{"compound": "hexagonal ReB2", "space_group": "P63/mmc, No. 194", "method": "DFT-r2SCAN", "shear modulus [GPa]": 291, "tensile modulus [GPa]": 686, "expt.": "shear modulus = 273 GPa (hexagonal ReB2 type, 295 K, resonant ultrasound spectroscopy), Young's modulus = 661 GPa (hexagonal ReB2 type, 295 K, resonant ultrasound spectroscopy)"}
{"compound": "N4 Si2 W1", "space_group": "P63/mmc, No. 194", "method": "DFT-r2SCAN", "theoretical band gap E_g [eV]": 2.1}